r2SCAN predicts that Hf5C4N (space group Immm) has a cell parameter a of 3.270 Å, a b-axis length of 4.612 Å, a lattice parameter c of 16.35 Å, a ρ_calc of 12.86 g cm⁻³ and an average nearest-neighbor distance of 2.289 Å.

PBEsol predicts that Ni3Pt2Mn (space group Pmmm) (at 12 gigapascals) has a cell parameter a of 2.631 Å, a b-axis length of 3.429 Å, a lattice parameter c of 7.791 Å, a ρ_calc of 14.68 g cm⁻³, an average nearest-neighbor distance of 2.479 Å and a minimum first-shell coordination distance d_min of Ni of 2.391 Å.

r2SCAN gives ordered MgGeP1.5As0.5 (space group Pm) (-2% uniaxial deformation along [001]) a cell parameter a of 6.830 Å, a b-axis length of 8.192 Å, a lattice parameter c of 6.750 Å, a ρ_calc of 3.307 g cm⁻³, an average nearest-neighbor distance of 2.364 Å and a minimum first-shell coordination distance d_min of Ge of 2.223 Å.

r2SCAN gives SnGe6Se3S2Te2 (space group Imm2) (at 2 gigapascals) a cell parameter a of 3.930 Å, a b-axis length of 5.717 Å, a lattice parameter c of 29.33 Å, a ρ_calc of 5.597 g cm⁻³, an average nearest-neighbor distance of 2.635 Å and a minimum first-shell coordination distance d_min of S of 2.510 Å.

r2SCAN predicts that SnPdSc (space group P-62m) (+1% uniaxial deformation along [0001]) has a cell parameter a of 7.491 Å, a lattice parameter c of 3.624 Å, a ρ_calc of 7.640 g cm⁻³, an average nearest-neighbor distance of 2.804 Å, a minimum first-shell coordination distance d_min of Pd of 2.736 Å and a maximum first-shell bond length around palladium of 2.944 Å. Experimentally, unstrained SnPdSc (Fe2P type, P-62m) has a = 7.471, c = 3.62 Å.

r²SCAN+rVV10 gives CO2 (space group Fm-3m) (remark: doubtful) a cell parameter a of 4.449 Å.

r2SCAN gives ordered Zr0.75Ti0.25Sb0.5As0.5 (space group P-6m2) a cell parameter a of 3.892 Å, a lattice parameter c of 26.36 Å, a ρ_calc of 6.869 g cm⁻³ and an average nearest-neighbor distance of 2.716 Å.

PBEsol predicts that enargite Cu3AsS4 has a cell parameter a of 7.334 Å, a b-axis length of 6.362 Å, a lattice parameter c of 6.087 Å, a ρ_calc of 4.604 g cm⁻³ and an average nearest-neighbor distance of 2.248 Å. In experiments on it, a = 7.426, b = 6.452, c = 6.163 Å (diffraction, on the paper's own axes) and the density is 4.45 g/cm³ (enargite, specific gravity).

r2SCAN gives Al4ScY3 (space group Im-3m) a cell parameter a of 7.099 Å, a ρ_calc of 3.895 g cm⁻³ and an average nearest-neighbor distance of 3.074 Å.

r2SCAN gives Al5PAs4 (space group R-3m) a cell parameter a of 3.676 Å, a lattice parameter c of 45.47 Å, a ρ_calc of 4.359 g cm⁻³, an average nearest-neighbor distance of 2.593 Å, a minimum first-shell coordination distance d_min of As of 2.608 Å and a maximum first-shell bond length around arsenic of 2.641 Å.

HSE06+D3 gives As2S3 (space group P-1) (+1% uniaxial deformation along [010]) a cell parameter a of 5.774 Å, a b-axis length of 8.941 Å, a lattice parameter c of 10.62 Å, a ρ_calc of 3.161 g cm⁻³, an average nearest-neighbor distance of 2.251 Å and a minimum first-shell coordination distance d_min of S of 2.244 Å. In the lab, As2S3 (P-1) shows a = 5.758, b = 8.717, c = 10.268 Å (single crystal, single-crystal X-ray diffraction, on the paper's own axes). In the lab, unstrained As2S3 (orpiment, P21/c) shows a density of 3.5 g/cm³ (specific gravity of mineral).

HSE06+D3 predicts that C10H5Cl2NO2 (space group P-1) has a cell parameter a of 7.575 Å, a b-axis length of 8.256 Å, a lattice parameter c of 8.754 Å, a ρ_calc of 1.709 g cm⁻³, an average nearest-neighbor distance of 1.237 Å and a minimum first-shell coordination distance d_min of H of 1.023 Å. Experiment gives it a = 7.5, b = 8.402, c = 8.732 Å (single crystal, 173 K, single-crystal X-ray diffraction, on the paper's own axes).

r²SCAN+D3(BJ) predicts that C4H3N3 (space group Pc) (at 1.5 gigapascals) has a cell parameter a of 5.431 Å, a b-axis length of 3.478 Å, a lattice parameter c of 10.09 Å, a ρ_calc of 1.634 g cm⁻³, an average nearest-neighbor distance of 1.137 Å and a minimum first-shell coordination distance d_min of C of 1.076 Å. When C4H3N3 (Pc) is measured, a = 5.723, b = 3.696, c = 10.244 Å (158 K, on the paper's own axes).

r2SCAN predicts that MoTiCSi (space group R3m) (at 1.5 GPa) has a cell parameter a of 3.064 Å, a lattice parameter c of 19.11 Å, a ρ_calc of 5.897 g cm⁻³, an average nearest-neighbor distance of 2.241 Å, a minimum first-shell coordination distance d_min of Mo of 2.118 Å and a maximum first-shell bond length around molybdenum of 2.118 Å.

HSE06 gives TaLi7O6 (space group R3) a cell parameter a of 5.517 Å, a lattice parameter c of 14.57 Å, a ρ_calc of 4.222 g cm⁻³, an average nearest-neighbor distance of 1.917 Å, a minimum first-shell coordination distance d_min of O of 1.857 Å and a maximum first-shell bond length around oxygen of 2.065 Å.

HSE06+D3 gives ordered Sn0.5Ge0.5S0.5Se1.5 (space group P3m1) (under biaxial strain of +2.4% in the (0001) plane) a cell parameter a of 3.742 Å, a lattice parameter c of 24.48 Å, a ρ_calc of 5.149 g cm⁻³, an average nearest-neighbor distance of 2.606 Å, a minimum first-shell coordination distance d_min of S of 2.514 Å and a maximum first-shell bond length around sulfur of 2.589 Å.

r²SCAN+D3(BJ) gives HfNAt (space group Pmmn) a cell parameter a of 3.748 Å, a b-axis length of 4.090 Å, a lattice parameter c of 9.662 Å, a ρ_calc of 9.024 g cm⁻³ and an average nearest-neighbor distance of 2.425 Å.

r2SCAN gives Sc4AsTeSe3 (space group P1) (atomic ordering with Cm symmetry) a cell parameter a of 5.617 Å, a b-axis length of 6.726 Å, a lattice parameter c of 6.782 Å, a ρ_calc of 4.851 g cm⁻³ and an average nearest-neighbor distance of 2.666 Å.

r2SCAN predicts that Ga3MoZr4 (space group I4/mcm) has a cell parameter a of 10.67 Å, a lattice parameter c of 5.271 Å, a ρ_calc of 7.421 g cm⁻³, an average nearest-neighbor distance of 2.751 Å, a minimum first-shell coordination distance d_min of Ga of 2.636 Å and a maximum first-shell bond length around gallium of 3.049 Å.

r2SCAN gives ordered Ba2Sn0.75Ge0.25P2 (space group P1) (under biaxial strain of -1.6% in the (001) plane) a cell parameter a of 7.551 Å, a b-axis length of 8.623 Å, a lattice parameter c of 9.834 Å, a ρ_calc of 4.769 g cm⁻³, an average nearest-neighbor distance of 2.729 Å and a minimum first-shell coordination distance d_min of P of 2.292 Å.

HSE06 gives TlSbP2S6 (space group P21) a cell parameter a of 6.681 Å, a b-axis length of 8.023 Å, a lattice parameter c of 9.812 Å, a ρ_calc of 3.668 g cm⁻³, an average nearest-neighbor distance of 2.189 Å and a conventional unit-cell parameter β of 92.07 °. When TlSbP2S6 (P21) is measured, a = 6.596, b = 7.588, c = 9.669 Å (293 K, powder X-ray diffraction, on the paper's own axes).

PBEsol predicts that alpha-HgNa has a cell parameter a of 7.154 Å, a b-axis length of 10.72 Å, a lattice parameter c of 5.142 Å, a ρ_calc of 7.532 g cm⁻³, an average nearest-neighbor distance of 3.058 Å and a minimum first-shell coordination distance d_min of Na of 3.093 Å. As measured, it has a = 7.19, b = 10.79, c = 5.21 Å (diffraction, on the paper's own axes).

rev-vdW-DF2 gives P4SeO7 (space group P-1) a cell parameter a of 6.715 Å, a b-axis length of 7.147 Å, a lattice parameter c of 8.163 Å, a ρ_calc of 2.784 g cm⁻³, an average nearest-neighbor distance of 1.631 Å and a minimum first-shell coordination distance d_min of O of 1.464 Å.

HSE06 predicts that CaPdO3 (space group P63/mmc) (at 12 GPa) has a cell parameter a of 5.083 Å, a lattice parameter c of 5.143 Å, a ρ_calc of 5.612 g cm⁻³, an average nearest-neighbor distance of 2.073 Å, a minimum first-shell coordination distance d_min of O of 1.956 Å and a maximum first-shell bond length around oxygen of 1.956 Å.

r2SCAN gives Sc4BiS3 (space group I4/mmm) (+2% uniaxial strain along [110]) a cell parameter a of 5.510 Å, a lattice parameter c of 10.82 Å, a ρ_calc of 4.903 g cm⁻³, an average nearest-neighbor distance of 2.638 Å, a minimum first-shell coordination distance d_min of Bi of 2.755 Å and a maximum first-shell bond length around bismuth of 2.904 Å.

r2SCAN gives PtRh5Fe2 (space group I4/mmm) a cell parameter a of 5.374 Å, a lattice parameter c of 7.587 Å, a ρ_calc of 12.45 g cm⁻³, an average nearest-neighbor distance of 2.685 Å, a minimum first-shell coordination distance d_min of Rh of 2.685 Å and a maximum first-shell bond length around rhodium of 2.687 Å.

r2SCAN predicts that Ti2Zr2C3N (space group R-3m) has a cell parameter a of 3.190 Å, a lattice parameter c of 31.24 Å, a ρ_calc of 5.939 g cm⁻³ and an average nearest-neighbor distance of 2.226 Å.

r2SCAN predicts that Bi2FeNb6 (space group P-62m) (under biaxial strain of -1.5% in the (11-20) plane) has a cell parameter a of 7.477 Å, a lattice parameter c of 3.422 Å, a ρ_calc of 10.17 g cm⁻³, an average nearest-neighbor distance of 2.689 Å, a maximum first-shell bond length around niobium of 3.621 Å and an out-of-plane strain ε_⊥ for the (11-20) orientation of 1.934 %.

r2SCAN predicts that Sc5In2N7 (space group C2/m) (C2/m order with 38% unlike pairs) has a cell parameter a of 10.63 Å, a b-axis length of 3.232 Å, a lattice parameter c of 9.682 Å, a ρ_calc of 5.545 g cm⁻³, an average nearest-neighbor distance of 2.240 Å and a conventional unit-cell parameter β of 95.71 °.

r2SCAN predicts that NiW3Hf2 (space group C2) (at 8 gigapascals) has a cell parameter a of 5.346 Å, a b-axis length of 8.242 Å, a lattice parameter c of 5.136 Å, a ρ_calc of 16.42 g cm⁻³, an average nearest-neighbor distance of 2.656 Å and an average distance from the Hf site to its 12 nearest neighbors of 2.885 Å.

PBEsol gives Ga3Co6Fe (space group P21/m) (+1.5% uniaxial deformation along [100]) a cell parameter a of 7.024 Å, a b-axis length of 3.954 Å, a lattice parameter c of 8.431 Å, a ρ_calc of 9.108 g cm⁻³, an average nearest-neighbor distance of 2.416 Å and a minimum first-shell coordination distance d_min of Ga of 2.412 Å.

PBEsol gives Pd5Co (space group R32) (at 12 gigapascals) a cell parameter a of 4.604 Å, a lattice parameter c of 13.09 Å, a ρ_calc of 12.25 g cm⁻³, an average nearest-neighbor distance of 2.651 Å, a minimum first-shell coordination distance d_min of Co of 2.658 Å and a maximum first-shell bond length around cobalt of 2.662 Å.